1. Cs4SnPb3Br12 (space group I4/m): DD-r2SCANH calculated band gap 2.8 eV
2. monoclinic Ru$_2$CoNiGe$_4$ (space group Cm): HSEsol calculated band gap 0.0 eV
3. Hf3Pt2Se10 (space group C2/m), sheet, 1 layer: HSE06+D3 calculated band gap 1.4 eV
4. tetragonal HfMoO$_4$ (space group I4$_1$/amd), (110)-oriented surface, 5.3 Å film: HISS calculated band gap 3.5 eV
5. YRh2As2 (space group P4/nmm), (100) surface, 8.3 Å film: HSE calculated band gap 0.0 eV
6. orthorhombic CdZnTe$_2$ (space group Pmc2$_1$), (110)-oriented surface, 7.7 Å film: HSE calculated band gap 2.4 eV
7. rhombohedral Ba$_2$CuZn (space group R3m), (11$\bar{2}$0)-oriented surface, 8.9 Å film: r2SCAN+SOC calculated band gap 0.0 eV
8. LaRu2Si2N (space group I4/mmm): SCAN+rVV10 calculated band gap 0.0 eV
9. rhombohedral CaTlTeI (space group R3m), 2D form, 3 layers: HSE calculated band gap 0.0 eV
10. monoclinic VTaO$_4$ (space group P2$_1$/c), (001)-oriented surface, 10.0 Å film: HSE calculated band gap 2.6 eV
11. MgZn2Se2Te (space group Cmc21): HSE06@PBE calculated band gap 1.9 eV
12. orthorhombic BaNb$_2$O$_6$ (space group Pbam), (100)-oriented surface, 6.1 Å film: HSE calculated band gap 3.8 eV [observed: bulk BaNb2O6 (C2221): band gap = 3.84 eV (powder, diffuse reflectance)]